DFT results

formula & symmetry & system & functional & atomic volume [Å³ per atom] & measured \\
\hline
cubic strontium zirconium oxide & Pm$\bar{3}$m, cubic & P = 7.5 GPa & rigid-ion Morse (force field) & 13.9 & SrZrO3 (Pnma) at ambient pressure: volume 13.79 Å³/atom (diffraction) \\
ordered Na$_{0.75}$Li$_{0.25}$S & P3m1, trigonal & -1% isotropic strain within the (0001) plane & PET-OMat-S (machine-learned potential) & 20.9 & - \\